aluminum monotelluride (space group Fm-3m), +1.5% axial strain along [001] at fixed cross-section | hybrid DFT (HSE06) | lowest Γ-point phonon frequency excluding acoustic modes (imaginary reported as negative): 88.60 cm⁻¹
Al7As5Sb2 (space group I-4m2) | CAM-B3LYP (remark: doubtful: the k-mesh, or the interpolation on it, may be too coarse) | calculated minimum direct band gap: 6.410 eV
Pd6GeSi2 (space group P-6) | hybrid DFT (HSE06) | calculated band gap: 0.00 eV
GeSi2C3 (space group Cm), (001)-plane biaxial strain: +2% | GFN1-xTB (tight binding) | E_strain: 10.88 meV per atom | direction-averaged in-plane stress σip (positive for tension): 7.125 GPa
YScIn2N4 (space group P4/mmm) | DFT (r2SCAN) | formation energy per atom: -0.93 eV per atom
ordered Hg0.2Zn0.8Te (space group R3m), pressurized to 1.5 GPa | DFT (PBEsol) | average volume per atom: 28.3 Å³ per atom
RbNbSe3 (space group Cmc2_1), (001)-plane biaxial strain: +2% | SOGGA11 (remark: doubtful: it relaxed to a cell whose proportions differ from the given one's by over 8%) | E_strain: 1.744 meV per atom | direction-averaged in-plane stress σip (positive for tension): 0.532 GPa
Ti6PdSn (space group Pm-3) | DFT (r2SCAN) | theoretical density: 6.285 g/cm³ | mean distance to the closest neighbouring atom: 2.577 Å | unit cell dimension a: 5.135 Å | avg. NN distance at the Sn site (12 neighbors): 2.890 Å
TaCrC (space group P3m1) | rMS-RPBEl | formation energy per atom: -0.20 eV per atom
ordered RuAl0.75In2.25 (space group P1), under biaxial strain of +2.4% in the (001) plane, other dimensions fixed | DFT (r2SCAN) (remark: without LO-TO splitting) | highest optical phonon frequency at Γ: 316 cm⁻¹
CaGe2O5 (space group P-1), (100)-plane biaxial strain: -2% | DFT (r2SCAN) | average volume per atom: 11.1 Å³ per atom [experimental value: unstrained CaGe2O5 (P-1): volume = 11.35 Å³/atom (diffraction)]
CsGeP (space group P3m1) | DFT (r2SCAN) | theoretical density: 4.498 g/cm³ | mean distance to the closest neighbouring atom: 2.817 Å | unit cell dimension a: 3.874 Å | c-axis lattice parameter: 6.717 Å | avg. NN distance at the Cs site (6 neighbors): 3.593 Å
geikielite (magnesium titanate) (space group R-3), -3% uniaxial strain parallel to [0001] | rigid-ion Morse (force field) | average volume per atom: 10.4 Å³ per atom [experimental value: unstrained MgTiO3 (R-3): volume = 10.25 Å³/atom (diffraction)]
Sc8Zr2ZnHg (space group I4/mmm), -2% uniaxial strain along [110] | PET-OMAD-S (machine-learned potential) (remark: without LO-TO splitting) | highest optical phonon frequency at Γ: 216 cm⁻¹
MnNi7 (space group Fm-3m) | r²SCAN+rVV10 | average volume per atom: 10.7 Å³ per atom
ordered SnS1.5Se0.5 (space group Ima2), (001)-plane biaxial strain: -1% | LDA+SOC | calculated band gap: 0.63 eV